Computed values

fcc metallic silver, external pressure of 7.5 GPa by EAM (force field) => mean atomic volume 16.1 Å³/atom [measured: Ag (Fm-3m) at ambient pressure: volume = 16.87 Å³/atom (diffraction)]
cubic Laves phase HfNi2 by rSCAN => mean atomic volume 13.5 Å³/atom [measured: volume = 13.72 Å³/atom (diffraction)]
CrNb3S6 (P6322, #182), +0.5% biaxial strain parallel to (10-10) by PBEsol => cell parameter along the c axis 11.95 angstrom, mass per unit volume 5.135 g/cm3, average nearest-neighbor distance 2.399 angstrom, shortest center-to-vertex distance in the S coordination polyhedron 2.372 angstrom, distance from S to its farthest first-shell neighbor 2.491 angstrom, (10-10) out-of-plane strain -0.218 % [measured: unstrained CrNb3S6 (hexagonal Nb3CoS6 type, P6322): a = 5.741, c = 12.101 Å (powder x-ray diffraction)]
ordered In0.5Ga0.5As (P3m1, #156) by PET-OMat-S+D3(BJ) (machine-learned potential) (remark: without LO-TO splitting) => highest optical phonon frequency at Γ 242 cm-1